Simulation summary

DFT (PBEsol) predicts that RbAgTe (#198) has an atomic volume of 34.7 Å3/atom. r2SCAN meta-GGA predicts that HfNBr (hafnium nitride bromide) (#59) has an atomic volume of 22.0 Å3/atom. As measured, it has a volume of 21.12 Å³/atom (diffraction).